Computed values

TlVO3 [Pbcm, #57], H_O defect (site 3 of 3), 1 of 24 replaced | DFT-PBEsol | net spin moment of the cell 1 μB | largest spin moment on one atom 0.535 μB
YGaO3 [R-3c] | SevenNet-0 (machine-learned potential) | highest zone-centre vibration of the computed cell 660.9 cm⁻¹
MgZn2Se3 [P3m1, #156], (11-20) slab, d_slab = 4.1 Å | SevenNet-l3i5 (machine-learned potential) | surface energy 0.30 J/m²
Zn2SSe [P3m1, #156], V_Se^{0} defect, referenced to the elemental phases, 36 atoms per supercell, biaxial ε∥ = -3% in (0001) | SevenNet-l3i5 (machine-learned potential) | formation energy 2.72 eV
Ru, (0001) slab, d_slab = 8.6 Å | r2SCAN+rVV10 | work function 5.13 eV [experimental value: work function = 5.4 eV ((0001) face)]
TaNb [Pm-3m, #221] | DFT-PBEsol | volume 17.6 Å³ per atom
LaGaSb2 [C2221, #20], (110) slab, d_slab = 8.5 Å | DFT-PBEsol | surface energy 0.94 J/m²
Sn3SSe5, Sb_Se defect (site 3 of 5) in a sheet, 1 of 15 replaced | DFT-PBEsol (remark: doubtful) | work function 5.36 eV
tetragonal ZrO2, (101) slab, d_slab = 14.7 Å | DFT-HSE06 | ionization potential 7.76 eV
GaSb, V_Ga^{0} defect, 32-atom supercell | DFT-PBE (remark: doubtful) | net spin moment of the cell 0.035 μB | largest spin moment on one atom 0.001 μB
NaGaTe2 [I4/mcm, #140], (101) slab, d_slab = 15.5 Å | DFT-PBEsol | surface energy 0.40 J/m²
Y2Cl3 [C2/m, #12] | PET-MAD-S 1.6 (machine-learned potential) | formation energy -2.18 eV per atom
Fe2CoNi5 [Pmmm, #47] | DFT-PBEsol | lattice constant a 3.468 Å | lattice constant b 3.529 Å | lattice constant c 6.930 Å
InGaAl2O6 [Cm], Pb substituting for In, 1 in 4 | DFT-PBEsol | lattice constant a 12.36 Å | lattice constant b 3.082 Å | lattice constant c 5.941 Å | mean distance from the doped site to its 6 nearest neighbours 2.284 Å | change in volume per atom 1.522 %
B2 RuAl, V_Ru^{0} defect, Al-rich case, periodic cell with 32 atoms | DFT-PBE | formation energy 0.30 eV
Na2BrCl [P4/mmm, #123] | DFT-PBEsol | bulk modulus 24 GPa